formula & space group & theory & result & experiment \\
\hline
N3 Sc3 Zr1 & #217 & DFT-r2SCAN & crystal density 4.77 g cm⁻³; energy above the convex hull of competing phases 50 meV atom⁻¹; E$_{coh}$ per atom 6.41 eV atom⁻¹; DOS(E$_{F}$) 0.35 per eV per atom & - \\
ordered Ga$_{1.5}$Al$_{0.5}$O$_{3}$ & #206 & DFT-HSE06 & calculated minimum vertical gap between the valence and conduction bands 5.12 eV & Ga1.5Al0.5O3 (alloy, monoclinic beta, C2/m): band gap 5.15 eV (film, XPS energy loss onset) \\